ordered InSbTe2.5Se0.5 [Pm, no. 6] by rVV10 -> formation energy -0.21 eV per atom
NbW [Cmme, no. 67] by PBEsol -> density of states within about 0.2 eV of the Fermi level 0.634 states/eV per atom, mean Fermi velocity 6.177 10⁵ m/s, shear modulus (Hill average) 93.93 GPa, Young's modulus (Hill average) 250.0 GPa, Poisson's ratio (Hill average) 0.331, longitudinal speed of sound in a polycrystal 5.165 km/s
CoNi2Ga [P4/mmm, no. 123], on the lattice of PtNi2Ga by r2SCAN -> calculated band gap 0.00 eV
Te4AsP3I4 [P3m1, no. 156] by rVV10 -> hole mass (harmonic mean over directions) 0.367 m_e, shear modulus (Hill average) 16.78 GPa, Young's modulus (Hill average) 42.37 GPa, elastic constant C11 69.26 GPa, elastic constant C12 20.09 GPa, elastic constant C13 16.40 GPa
Ca3In2O6 [I4/mmm, no. 139] by LDA -> volume 14.1 Å³ per atom
Cd2Hg5Te7 [R3m, no. 160] by HSE06 -> calculated band gap 0.20 eV
VMnAl2 [F-43m, no. 216], -1% uniaxial strain along [110] by PBEsol -> volume 12.6 Å³ per atom
LuAlSi2O7 [C2, no. 5] by PBEsol -> volume 10.8 Å³ per atom
BaV2O6 [Pbam], on the lattice of BaNb2O6 by HSE06 -> calculated band gap 2.84 eV
SnO [Pmn21, no. 31], +2.4% shear strain between [100] and [001] by DD-RSH-CAM -> calculated smallest direct gap 3.033 eV [experiment: unstrained SnO (P4/nmm): smallest direct gap = 2.27 eV]
LaScO2Te [I4mm, no. 107] by SCAN+rVV10 -> mean electron effective mass 1.55 electron masses
TiPtSi [F-43m, no. 216], at 2 GPa by PBEsol (remark: without LO-TO splitting) -> highest zone-center phonon frequency 302 cm⁻¹
WCuPtNi [I-4m2, no. 119] by PBEsol -> formation energy -0.03 eV per atom
Ba2N [P4/nmm, no. 129] by PBEsol -> lowest optical phonon at the zone centre (negative if imaginary) 22.79 cm⁻¹
InGaSe2 [P3m1], at 1 GPa by PET-MAD-S 1.6+D3(BJ) (machine-learned potential) (remark: without LO-TO splitting) -> highest zone-center phonon frequency 272 cm⁻¹
LiMgInO3 [Imm2, no. 44] by PBEsol (remark: without LO-TO splitting) -> highest zone-center phonon frequency 565 cm⁻¹
WIr2Si2 [P-3m1] by PBEsol -> density of states within about 0.2 eV of the Fermi level 0.717 states/eV per atom, shear modulus (Hill average) 66.00 GPa, Young's modulus (Hill average) 181.5 GPa, elastic constant C11 372.6 GPa, elastic constant C12 189.7 GPa, elastic constant C13 191.0 GPa
MgHf3As4 [Pm-3m, no. 221] by HSE06 -> Poisson's ratio (Hill average) 0.251, longitudinal speed of sound in a polycrystal 4.867 km/s, transverse speed of sound in a polycrystal 2.807 km/s, elastic Debye temperature 342.5 K
Sr2ScO3Cl [P4/nmm, no. 129], +3% uniaxial strain along [110] by HSE06 -> calculated band gap 5.46 eV
LaY2CuO6 [Pm, no. 6] by r2SCAN+D3(BJ) (remark: doubtful: it includes the strain energy of another functional's geometry) -> formation energy -3.04 eV per atom
EuGe2-type BaSi2, +3.6% shear strain between [0001] and [1-100] by r2SCAN (remark: without LO-TO splitting) -> highest zone-center phonon frequency 408 cm⁻¹ [experiment: BaSi2 (orthorhombic, Pnma): highest zone-centre phonon = 486 cm⁻¹ (film, Raman microscopy)]
Ti2N2O [C2/m, no. 12] by r2SCAN -> formation energy -2.12 eV per atom
GaB3P4 [Cm, no. 8] by PBEsol -> volume 13.5 Å³ per atom
Pb3S2Te [P-3m1] by MN12-SX -> calculated band gap 1.26 eV
CaCu4In [F-43m, no. 216], +1.5% uniaxial strain along [001], other dimensions held by WC -> density of states within about 0.2 eV of the Fermi level 0.486 states/eV per atom
HfVI6 [C2/m, no. 12] by rVV10 -> calculated band gap 0.73 eV
ordered Ta0.5Nb0.5Ge0.5Si1.5 [P4mm, no. 99] by PBEsol -> volume 14.8 Å³ per atom
Al5P4As [I-4m2], at 2 GPa by r2SCAN (remark: without LO-TO splitting) -> highest zone-center phonon frequency 490 cm⁻¹
orthorhombic SiS2 by rev-vdW-DF2 -> volume 24.3 Å³ per atom [experiment: volume = 24.65 Å³/atom (diffraction)]
YTeCl [P4/nmm, no. 129] by PBEsol -> formation energy -1.82 eV per atom
SiSTe [R-3m, no. 166], +1.5% biaxial strain in the (0001) plane, other dimensions held by HSE06+D3(BJ) -> lowest optical phonon at the zone centre (negative if imaginary) 29.11 cm⁻¹
Ag3InSb2 [I4/mmm, no. 139] by r2SCAN+rVV10 -> calculated band gap 0.00 eV